Calculated properties

monazite-type strontium selenate by HSE06 => atomic volume 14.8 Å^3/atom [expt.: volume 14.52 Å³/atom (diffraction)]
KCu2VSe4 (Ama2, #40) by r2SCANh => atomic volume 24.9 Å^3/atom [expt.: volume 24.37 Å³/atom (293 K, diffraction)]
Ca7Sn3O2 (Cmmm, #65), temperature: 1200 by PET-MAD, by classical dynamics at 300 K => linear expansion coefficient α at 300 K from uMLIP molecular dynamics 17.8 ×10⁻⁶ K⁻¹
MgV2Ru3 (P4/mmm, #123) by r²SCAN => E_f -0.36 eV per atom
Nd4TiSn3O14 (R-3m) by HSE06 (remark: 4f levels left out) => calculated band-gap energy 4.48 eV
Ba3Sr4O7 (Immm) by r²SCAN => hole polaron level depth (ε_pol − E_VBM) 1.01 eV, self-trapped hole (STH) binding energy 0.36 eV, energy level above the VBM of a hole self-trapped on O 1.01 eV
magnesium pyrovanadate(011) surface (C2/c, #15) by r²SCAN => valence band maximum below the vacuum level 8.14 eV
CaMg8Ga4 (I4/mmm, #139) by r2SCAN+rVV10 => net magnetization 0.00 μB/atom